Simulation summary

Within r²SCAN+D4, trigonal Co₃Te₄I₂ [P3̄m1] is found to have a maximum local moment m_max of 0.61 μ_B, a magnetic polarization J of 0.00 T, a magnitude of the spin polarization at the Fermi level of 0.00 % and a FM stabilisation energy against the most favourable competing order of -5 meV per magnetic atom.
Within r²SCAN+U, TiNb2V2O6 [Cmcm] is found to have a maximum local moment m_max of 2.19 μ_B, a magnetic polarization J of 0.00 T and a FM stabilisation energy against the most favourable competing order of -201 meV per magnetic atom.
Experimentally, KCrF3 (C2/m) has an ordered moment of 3.34 μB (for Cr, at 10 K, by neutron diffraction, on a polycrystal). orthorhombic potassium trifluorochromate(II) [Pnma] was studied in r2SCAN, where its maximum local moment m_max equals 3.08 μ_B, its magnetic polarization J equals 0.00 T and its FM stabilisation energy against the most favourable competing order equals -5 meV per magnetic atom.
BaNi2 [P21/m] was studied in r²SCAN+rVV10, where its maximum local moment m_max equals 0.51 μ_B, its magnetic polarization J equals 0.16 T, its magnitude of the spin polarization at the Fermi level equals 16 % and its FM stabilisation energy against the most favourable competing order equals 6 meV per magnetic atom.
Within r2SCAN, LaCd2 [P6/mmm] (remark: the magnetic order is undecided) is found to have a maximum local moment m_max of 0.12 μ_B, a magnetic polarization J of 0.00 T, a magnitude of the spin polarization at the Fermi level of 0.00 % and a FM stabilisation energy against the most favourable competing order of -3 meV per magnetic atom.
SiB6 [R-3m] was studied in PBEsol, where its maximum local moment m_max equals 0.08 μ_B, its magnetic polarization J equals 0.09 T and its magnitude of the spin polarization at the Fermi level equals 19 %.
Within r2SCAN, Zn3FeTi4O12 [R3] (remark: the magnetic order is undecided) is found to have a maximum local moment m_max of 3.43 μ_B, a magnetic polarization J of 0.23 T and a FM stabilisation energy against the most favourable competing order of 0.0 meV per magnetic atom.
Within r2SCAN, tetragonal GdYH₂O₂ [P4̄m2] is found to have a maximum local moment m_max of 6.86 μ_B, a magnetic polarization J of 0.00 T and a FM stabilisation energy against the most favourable competing order of -3 meV per magnetic atom.
Within r2SCAN, tetragonal LiMnAu [P4/nmm] is found to have a maximum local moment m_max of 4.02 μ_B, a magnetic polarization J of 0.00 T, a magnitude of the spin polarization at the Fermi level of 0.00 % and a FM stabilisation energy against the most favourable competing order of -213 meV per magnetic atom.
Within r2SCAN, ScMn4Co8Ga3 [Pm-3m] is found to have a maximum local moment m_max of 3.14 μ_B, a magnetic polarization J of 1.19 T, a magnitude of the spin polarization at the Fermi level of 33 % and a FM stabilisation energy against the most favourable competing order of 8 meV per magnetic atom.
Within r²SCAN+rVV10, orthorhombic Cs₂H [Pbcn] (remark: the magnetic order is undecided) is found to have a maximum local moment m_max of 0.05 μ_B, a magnetic polarization J of 0.07 T and a magnitude of the spin polarization at the Fermi level of 5 %.
Within r²SCAN+U, trigonal LiV₂O₂F [P3̄m1] is found to have a maximum local moment m_max of 2.11 μ_B, a magnetic polarization J of 0.00 T and a FM stabilisation energy against the most favourable competing order of -59 meV per magnetic atom.
Within r2SCAN, orthorhombic ordered EuTa₂W₀.₅Mo₀.₅S₆ [Amm2] (remark: the magnetic order is undecided) is found to have a maximum local moment m_max of 6.80 μ_B, a magnetic polarization J of 0.39 T and a FM stabilisation energy against the most favourable competing order of 0.0 meV per magnetic atom.
Within r²SCAN+U, monoclinic TiNbO₄ [Pc] (remark: the magnetic order is undecided) is found to have a maximum local moment m_max of 0.67 μ_B and a FM stabilisation energy against the most favourable competing order of 0.0 meV per magnetic atom.
monoclinic TaMoO₄ [P2/c] was studied in r²SCAN+U, where its maximum local moment m_max equals 1.75 μ_B, its magnetic polarization J equals 0.00 T and its FM stabilisation energy against the most favourable competing order equals -66 meV per magnetic atom.
Within r²SCAN+U, rhombohedral ZnNiMn₂O₆ [R3] is found to have a maximum local moment m_max of 2.62 μ_B, a magnetic polarization J of 0.48 T and a FM stabilisation energy against the most favourable competing order of -36 meV per magnetic atom.
orthorhombic FeNi₈ [Cmmm] was studied in r2SCAN, where its maximum local moment m_max equals 3.15 μ_B, its magnetic polarization J equals 1.08 T, its magnitude of the spin polarization at the Fermi level equals 67 % and its FM stabilisation energy against the most favourable competing order equals 19 meV per magnetic atom.
triclinic Tb₄FeCr₃O₁₂ [P1̄] was studied in r²SCAN+rVV10 (remark: 4f moments left out), where its maximum local moment m_max equals 3.85 μ_B, its magnetic polarization J equals 0.11 T and its FM stabilisation energy against the most favourable competing order equals -60 meV per magnetic atom.
Within r²SCAN+U, tetragonal titanium(II) oxide [I4/mmm] (remark: the magnetic order is undecided) is found to have a maximum local moment m_max of 1.21 μ_B and a magnetic polarization J of 0.00 T.
CaCrP2O7 [P21/c] was studied in r²SCAN+U (remark: the magnetic order is undecided), where its maximum local moment m_max equals 3.11 μ_B, its magnetic polarization J equals 0.00 T and its FM stabilisation energy against the most favourable competing order equals 0.0 meV per magnetic atom.
Within r2SCAN, orthorhombic Mn₅Fe₂ [Cmmm] is found to have a maximum local moment m_max of 3.78 μ_B, a magnetic polarization J of 0.00 T and a magnitude of the spin polarization at the Fermi level of 0.00 %.
tetragonal UW₄C₄ [I4/m] was studied in r2SCAN (remark: the magnetic order is undecided), where its maximum local moment m_max equals 1.41 μ_B, its magnetic polarization J equals 0.17 T and its magnitude of the spin polarization at the Fermi level equals 7 %.
trigonal MnCo₂Al₃ [P3̄m1] was studied in r2SCAN, where its maximum local moment m_max equals 3.27 μ_B, its magnetic polarization J equals 0.73 T, its magnitude of the spin polarization at the Fermi level equals 25 % and its FM stabilisation energy against the most favourable competing order equals 8.6 meV per magnetic atom.
orthorhombic K₂FeO₃ [Cmcm] was studied in r²SCAN+U, where its maximum local moment m_max equals 3.11 μ_B, its magnetic polarization J equals 0.00 T and its FM stabilisation energy against the most favourable competing order equals -109 meV per magnetic atom.